| Compound | Space group | System | Theory | Result | experiment |
|---|---|---|---|---|---|
| cubic perovskite CaMoO3 | Pm-3m | - | r²SCAN | Poisson's ratio νH in the Hill approximation 0.345; vL (polycrystal) 7.744 km s⁻¹; polycrystalline transverse sound velocity 3.765 km s⁻¹; Debye temperature (elastic) 547.8 K | - |
| Fe2NiSi | F-43m | under 20 GPa | PET-OMat-S (machine-learned potential) | volume per atom 10.2 Å³/atom | - |
| Pr2CN2O2 | P-3m1 | -0.75% strain applied along the [11-20] axis | PBEsol | unit-cell edge length a 3.854 Å; lattice parameter c 8.235 Å; density 5.575 g/cm3; ⟨dNN⟩ 1.847 Å; shortest Pr–neighbor distance in the first coordination shell 2.306 Å; d_max from Pr to its first coordination shell 2.321 Å | unstrained Pr2CN2O2 (P-3m1): a = 3.914, c = 8.332 Å (powder X-ray diffraction) |
| Ru2RhCoAl4 | P4/mmm | - | SevenNet-l3i5 (machine-learned potential) | volume per atom 13.1 Å³/atom | - |
| AgNO2 | Imm2 | +2.4% strain applied along the [100] axis | r²SCAN+D4 | mh* (harmonic average over directions) 1.677 m₀; strain energy 0.152 meV/atom; axial stress under uniaxial loading (tensile positive) 0.408 GPa | - |
| Pt4S3Se5 | P3m1 | P3m1 order with 25% unlike pairs | LDA | electronic DOS in a window of about ±0.4 eV centered on the Fermi energy 0.226 states/eV per atom | - |
| δ-HfN | - | biaxially strained by -2.4% in the (001) plane | PBE | volume per atom 11.2 Å³/atom | unstrained HfN (Fm-3m): volume 11.53 Å³/atom (diffraction) |
| Pd3Ag3Sn2 | Pmm2 | +3% (001) biaxial strain, out-of-plane dimension fixed | PBE | ⟨dNN⟩ 2.875 Å; shortest Sn–neighbor distance in the first coordination shell 2.861 Å; d_max from Sn to its first coordination shell 3.083 Å | - |